Calculated properties

Q: What does Stillinger-Weber (force field) give for Cd7 Se5 Te2 (R3m, No. 160) (remark: without LO-TO splitting)?
A: The top optical phonon is 251 cm-1.

Q: What does PET-MAD-S 1.6+D3(BJ) (machine-learned potential) give for ordered Ga0.5Al0.5N (P4/mmm, No. 123)?
A: The mean lattice thermal conductivity at 300 K is 24.52 W/(m K), the lattice thermal conductivity across the c axis at 300 K is 25.96 W/(m K), the lattice thermal conductivity along the c axis at 300 K is 21.62 W/(m K) and the mean lattice thermal conductivity at 300 K with a single isotope of each element is 24.70 W/(m K).

Q: What does r2SCAN give for Ru1 Ta1 (P4/nmm, No. 129) (constrained to the VRu lattice)?
A: The calculated band gap is 0.00 eV.

Task: estimate the PBEsol result for In4 Lu1 S8 Sc1 (C2/m, No. 12) (biaxially strained by -2% in the (010) plane).
Answer: volume 23.1 Å³/atom

Task: estimate the LDA result for C1 Hf4 N3 (Pm-3m, No. 221).
Answer: calculated band gap 0.00 eV

Task: estimate the MS-PBEl result for C1 Sn1 (P42/mnm, No. 136).
Answer: volume 17.1 Å³/atom

Q: What does r2SCAN give for Al1 Ba1 Mg1 Sn2 (I-4m2, No. 119) (applied [001]–[100] shear of +2.25%)?
A: The mean distance to the nearest neighbour is 3.017 Å, the shortest distance from Mg to its first shell of neighbours is 2.862 Å and the longest distance from Mg to its first shell of neighbours is 2.886 Å.

Task: estimate the rev-vdW-DF2 result for Ge1 S1 (P3m1, No. 156) (biaxially strained by +2% in the (0001) plane).
Answer: lowest optical phonon at the zone centre (negative if imaginary) 217.9 cm⁻¹

Q: What does PBEsol give for ordered ZnSn0.5Ge0.5Bi2 (I-4, No. 82)?
A: The energy of formation is 0.15 eV/atom.

Q: What does PBEsol give for BaSr2Mg2O5 (C2/m)?
A: The lowest optical phonon at the zone centre (negative if imaginary) is -158.8 cm⁻¹, the mean electronic relative permittivity is 4.028 and the long-wavelength refractive index (mean over directions) is 2.007.

Task: estimate the PBEsol result for O3 Sb1 Sc1 (R3m, No. 160).
Answer: energy of formation -2.47 eV/atom

Q: What does PBEsol give for Cd3 Hg2 Mg1 S6 (P3m1, No. 156) (remark: without LO-TO splitting)?
A: The top optical phonon is 357 cm-1.

Task: estimate the PET-OMAD-S (machine-learned potential) result for Cu1 Ga1 Mg2 S4 (I-42m, No. 121).
Answer: energy of formation -1.00 eV/atom

Q: What does DD-r2SCANH give for ordered Mg0.375Cd0.125Zn0.5Se (P3m1, No. 156)?
A: The calculated smallest direct gap is 2.682 eV.

Task: estimate the r2SCAN result for tetragonal zircon BiVO4 (I41/amd, No. 141) (biaxially strained by -0.8% in the (001) plane).
Answer: strain normal to the (001) plane 0.519 %

Task: estimate the r2SCAN result for Br2 Ge1 I2 In2 (C2/m, No. 12) (remark: doubtful: it relaxed to a cell whose proportions differ from the given one's by over 8%).
Answer: volume 35.1 Å³/atom

Task: estimate the rev-vdW-DF2 result for h-BN (applied [0001]–[1-100] shear of +1.5%).
Answer: energy relative to the unstrained cell 0.028 meV/atom and shear stress 0.081 GPa

Task: estimate the HSE06 result for 3C-AlN (applied [001]–[110] shear of +3.6%) (remark: without LO-TO splitting).
Answer: top optical phonon 678 cm-1
Experimentally, AlN (F-43m) has a highest zone-centre phonon of 646 cm⁻¹ (film, infrared spectroscopic ellipsometry).

Task: estimate the RS-DDH result for Hf1 O2 (Pmn21, No. 31).
Answer: calculated band gap 5.91 eV
When Hf1 O2 (phase not stated) is measured, the band gap is 5.5 eV (approximate).

Q: What does PBEsol give for O3 Rb1 Ta1 (Cmmm, No. 65)?
A: The volume is 13.8 Å³/atom.
Measurements on O3 Rb1 Ta1 (C2/m) find a volume of 16.53 Å³/atom (diffraction).

Task: estimate the PBEsol result for SbAl2B2As5 (R3m).
Answer: calculated band gap 0.00 eV

Task: estimate the HSE06 result for Ga2 O7 Si2 (C2/m, No. 12) (constrained to the In2Si2O7 lattice).
Answer: calculated smallest direct gap 3.948 eV

Q: What does TPSSh give for TeO3 (Pnna)?
A: The calculated band gap is 2.70 eV.
In the lab, TeO3 (VF3-type rhombohedral (phase I, beta-TeO3), R-3c) shows a band gap of 3.25 eV (powder).

Task: estimate the PBEsol result for Cu2 Eu2 In1 (Immm, No. 71).
Answer: longitudinal speed of sound in a polycrystal 3.303 km/s, transverse speed of sound in a polycrystal 1.752 km/s and elastic Debye temperature 207.5 K

Q: What does DD-RSH-CAM give for ordered Cs0.5K1.5S (P-4m2, No. 115)?
A: The calculated band gap is 4.08 eV.

Task: estimate the HSE06 result for ZrCoNiZn (F-43m) (+1% uniaxial strain along [111]).
Answer: calculated band gap 0.00 eV

Q: What does HSE12s give for SrCuO2 (Cmcm)?
A: The density of states within about 0.2 eV of the Fermi level is 0.132 states/eV per atom.

Q: What does PET-OMat-S (machine-learned potential) give for Al1 Ni1 Ru1 Zr1 (F-43m, No. 216)?
A: The volume is 15.0 Å³/atom.

Task: estimate the r2SCAN+D3(BJ) result for Bi2 Hf1 O6 Sr1 (R3, No. 146).
Answer: static permittivity 37.1

Task: estimate the PBEsol result for ordered InAs0.8Sb0.2 (R3m, No. 160) (constrained to the In5P4Sb lattice).
Answer: calculated band gap 0.00 eV

Q: What does r2SCAN give for CdIn4P4Se (R3m) (remark: doubtful)?
A: The mean lattice thermal conductivity at 300 K is 13.84 W/(m K) and the lattice thermal conductivity along the c axis at 300 K is 8.996 W/(m K).

Task: estimate the PBEsol result for Al4 Sb5 Sc1 (I-4, No. 82).
Answer: hole mass (harmonic mean over directions) 0.444 m_e, shear modulus (Hill average) 16.37 GPa, Young's modulus (Hill average) 44.35 GPa, elastic constant C11 67.52 GPa and elastic constant C12 39.98 GPa